How well do first-principles methods describe Ce(CO3)F (P-62c)?

### Volume
| source | value | notes |
|---|---|---|
| r²SCAN+U | 11.91 Å³/atom | calculated |
| measured | 12.07 Å³/atom | diffraction |
| measured | 11.90 Å³/atom | diffraction |

### Density
| source | value | notes |
|---|---|---|
| r²SCAN+U | 5.09 g/cm³ | calculated |
| measured | 5.0254 g/cm³ | bastnaesite, natural mineral, Ce partly replaced by other rare earths |